| compound | symmetry | system | method | remark | result | observed |
|---|---|---|---|---|---|---|
| Ca2PtPd | Fm-3m, no. 225 | - | PET-OMat-S (machine-learned potential) | - | formation energy per atom -0.77 eV per atom | - |
| TaW5Rh2 | P-4m2 | - | DFT-HSE06 | doubtful: it includes the strain energy of another functional's geometry | formation energy per atom 0.02 eV per atom | - |
| Mg2NbPd3 | P4/mmm, no. 123 | - | DFT-HSE06 | - | lowest q = 0 optical phonon frequency ν_opt (minus sign if imaginary) 82.90 1/cm | - |
| ordered Mo0.25W0.75Te2 | P-6m2, no. 187 | - | PBEsol+DMFT | - | calculated energy band gap 0.99 eV | - |
| Cs5AgCl4 | I4/mmm, no. 139 | ε_[001] = -1.6%, uniaxial | DFT-r2SCAN | - | lowest q = 0 optical phonon frequency ν_opt (minus sign if imaginary) 13.77 1/cm | - |
| L11 PdAg | - | - | DFT-r2SCAN | - | cell length a 2.825 Å; length of lattice vector c 13.85 Å; mass per unit volume 11.15 g/cm³; avg. NN distance r_NN 2.825 Å | - |
| Sn4Ge7Si | P3m1, no. 156 | - | MACE-MPA-0 (machine-learned potential) | - | lowest q = 0 optical phonon frequency ν_opt (minus sign if imaginary) 29.58 1/cm | - |
| Nb3In | Cmmm, no. 65 | - | DFT-HSE06 | - | calculated energy band gap 0.00 eV | Nb3In (Pm-3n): band gap = 0 eV (a metal, no gap) |
| ordered GaP0.5Sb0.5 | R3m, no. 160 | - | DFT-HSE06 | - | calculated energy band gap 0.29 eV | - |
| ordered Mg0.5Zn0.5Se | R-3m, no. 166 | - | PET-MAD-S 1.6 (machine-learned potential) | - | polycrystalline shear modulus in the Voigt-Reuss-Hill approximation 31.52 GPa; E_Hill 82.42 GPa; C11 120.8 GPa; C12 51.88 GPa; C13 41.67 GPa; C33 130.1 GPa | - |
| Sc4MoAl3 | I4/mmm | - | PET-OMat-S (machine-learned potential) | - | incompressibility 82 GPa | - |
| La2HfZrGe2 | Immm, no. 71 | - | DFT-PBEsol | - | electronic DOS in a window of about ±0.2 eV centered on the Fermi energy 1.321 states/eV per atom | - |